Calculated properties

MS0 run on titanite-type CaGe2O5 (C2/c), Au_{Ge} (4-fold site), 1-in-8 replacement finished: net spin magnetic moment per cell = 1 μB, maximum site-projected spin moment = 0.269 μB
DFT-r2SCAN run on radium rhodium fluoride (RaRhF6) (R-3m), (11-20) slab, film thickness 7.6 Å finished: average distance from each atom to its closest neighbor = 2.028 Å, z_max − z_min of the slab's atomic positions = 6.471 Å, minimum distance between any two atoms = 1.875 Å
DFT-PBEsol run on Bi2AsS2 (C2/m), (010) surface, 4.0 Å film finished: surface energy per unit area = 0.43 J/m^2
DFT-HSE06 run on (11-20)-oriented La2PTe surface (R3m), film thickness 4.2 Å finished: calculated band gap Eg = 0.00 eV
DFT-PBEsol run on intermetallic Co2PtCu2 (C2/m), Mn_{Cu}, 1-in-14 replacement finished: N(E) within ~0.4 eV of EF = 0.924 states/eV per atom, electron spin polarization in an energy window around EF = -47.44 %, net spin magnetic moment per cell = 26.98 μB, maximum site-projected spin moment = 3.101 μB
DFT-r2SCAN run on strontium zinc antimonide (SrZnSb2) (Pnma) finished: cell length a = 23.11 Å, unit-cell edge length b = 4.395 Å, c lattice constant = 4.437 Å, ρ = 5.845 g cm⁻³, average distance from each atom to its closest neighbor = 2.966 Å, minimum distance between any two atoms = 2.752 Å [observed: a = 23.05, b = 4.37, c = 4.46 Å (diffraction, on the paper's own axes)]
DFT (LDA) run on intermetallic ScTiPd6 (P4/mmm) finished: N(E) within ~0.4 eV of EF = 0.547 states/eV per atom
r2SCAN+SOC run on intermetallic YZr2Pt9 (P4/mmm) finished: N(E) within ~0.4 eV of EF = 0.363 states/eV per atom
DFT-r2SCAN run on titanium chromium aluminum carbide (Ti4CrAlC2) (P-6m2), (11-20) slab, film thickness 4.5 Å finished: N(E) within ~0.2 eV of EF = 0.647 states/eV per atom, electron spin polarization in an energy window around EF = 13.11 %
mBEEF run on BaMgPH (P3m1) finished: mean atomic volume = 21.6 Å³/atom
DFT-HSE06 run on cesium beryllium phosphide (Cs4BeP2) (R-3m) finished: mean atomic volume = 40.9 Å³/atom
DFT-HSE06 run on lead cadmium tin telluride (Pb4Cd2SnTe7) (Cm), neutral Vac_{Te} (site 7 of 7), 42-atom supercell finished: calculated HOMO-LUMO energy gap ΔEHL = 0.100 eV
DFT-HSE06 run on (100)-oriented Sc2Ti2Ge2N surface (I4/mmm), film thickness 4.0 Å (remark: doubtful: it includes the strain energy of another functional's geometry) finished: surface energy per unit area = 1.64 J/m^2
DFT-PBEsol run on intermetallic Mn3Al9Ga (Cc), distant pair finished: N(E) within ~0.4 eV of EF = 0.522 states/eV per atom, electron spin polarization in an energy window around EF = 8.53 %, net spin magnetic moment per cell = 3.926 μB, maximum site-projected spin moment = 0.921 μB, binding energy Eb of the defect pair (negative for attraction) = 0.008 eV
r2SCAN+D3(BJ) run on Sr2Cu (I4/mmm), (110) surface, 8.0 Å film finished: surface energy per unit area = 0.57 J/m^2
r2SCAN+SOC run on intermetallic MgRh4ZnGa2 (P4/mmm) finished: N(E) within ~0.4 eV of EF = 0.289 states/eV per atom
DFT (LDA) run on LaCoNiAs2 (Cmme), Ga substituting for As (4-fold site), 1 in 12 (remark: doubtful: it includes the strain energy of another functional's geometry) finished: substitution energy = 0.76 eV
PET-OMat-S (machine-learned potential) run on lanthanum tin oxide (La3SnO2) (I4/mmm), neutral C_{i}, 30-atom supercell, referenced to the pure elements finished: ΔEf = 1.53 eV
HSE12+SOC run on CaRuBN (P4/nmm), Ir_{Ru}, 25% Ir-doped finished: N(E) within ~0.4 eV of EF = 0.276 states/eV per atom
DFT-HSE06 run on magnesium zirconium oxide (MgZrO3) (R-3), (0001) slab, film thickness 9.4 Å finished: surface energy per unit area = 1.18 J/m^2
DFT-r2SCAN run on titanium niobium tungsten nitride (TiNbWN3) (P-6), neutral Vac_{Nb}, 36-atom supercell, referenced to the pure elements finished: ΔEf = 3.67 eV
DFT-HSE06 run on tin germanide (SnGe6) (Imm2), Al_{Ge} (site 2 of 7), 1-in-24 replacement (remark: doubtful: it includes the strain energy of another functional's geometry) finished: substitution energy = 0.30 eV
r2SCAN+rVV10 run on Hf2S3Se, neutral Vac_{S} (site 3 of 6) in a sheet, 36-atom supercell, referenced to the pure elements (remark: doubtful: it includes the strain energy of another functional's geometry) finished: ΔEf = 4.31 eV
r2SCAN+SOC run on silver telluride (Ag3Te) (P63/mmc), (10-10) slab, film thickness 10.7 Å (remark: doubtful: it includes the strain energy of another functional's geometry) finished: surface energy per unit area = 0.25 J/m^2